Calculated properties

Task: estimate the vdW-DF3-opt2 result for PdSO₃ in P2₁/m.
Answer: volume 14 Å³ per atom

Task: estimate the AFQMC on cohesion (with the RPA's size correction) result for MgGe(BO3)2 in R-3.
Answer: cohesive energy by AFQMC 5.956 eV per atom and share of the cohesive energy that comes from correlation 31 %

Q: What does r2SCAN give for the antiperovskite Ti₃InN(2 1 1) surface?
A: The surface energy is 2.0 J/m².

Q: What does derived from the RPA on the spins' coupling (on r²SCAN+U's orbitals) give for BaDy₂NiO₅ in Immm?
A: The lead of the best antiparallel order over parallel spins by the RPA is 57 meV per magnetic atom.

Task: estimate the r2SCAN result for CaNi₂Zn₃ in P6/mmm.
Answer: density 6.37 g/cm³, energy above competing phases -37 meV/atom, cohesive energy 2.94 eV/atom and states at Fermi level 0.50 per eV per atom

Q: What does r2SCAN give for Zr₄MoZn₃ in P4/mmm?
A: The formation energy is -0.3 eV per atom.

Task: estimate the r²SCAN+rVV10 result for ZnInPSe in R3m.
Answer: density 4.99 g/cm³, energy above competing phases 20 meV/atom and cohesive energy 3.22 eV/atom

Task: estimate the r²SCAN+rVV10 result for Na₂PdP₂O₇ in C2/c.
Answer: formation energy -2.1 eV per atom

Q: What does r²SCAN+rVV10 give for RbGeBr₃ in Pna2₁?
A: The volume is 34 Å³ per atom.
Experimentally, it has a volume of 34.80 Å³/atom (diffraction).

Task: estimate the r2SCAN result for Sc₂TiRh₅B₂ in P4/mbm.
Answer: volume 13 Å³ per atom

Task: estimate the r2SCAN result for InAl₂N₃ in Cmc2₁.
Answer: formation energy -1.1 eV per atom

Q: What does r²SCAN+U give for NiV₂O₆ in P-1 (remark: the magnetic order is undecided)?
A: The largest atomic moment is 1.67 μB, the magnetisation is 0.24 T and the lead of parallel spins over the best other order is -1 meV per magnetic atom.

Task: estimate the r2SCAN result for the Th₃Bi₂N₂(1 0 5) surface in I4/mmm.
Answer: surface energy 0.7 J/m²

Q: What does r2SCAN give for Fe3Ge2Si in P6/mmm?
A: The largest atomic moment is 2.16 μB, the magnetisation is 0.00 T, the size of the spin polarisation at Fermi level is 0.00 % and the lead of parallel spins over the best other order is -14 meV per magnetic atom.

Task: estimate the r2SCAN result for hexagonal perovskite Ba₅Nb₄O₁₅.
Answer: net magnetic moment 0.0 μB per atom

Task: estimate the r2SCAN result for the SrCa(CO₃)₂(0 1 0) surface in Pmc2₁.
Answer: surface energy 0.8 J/m²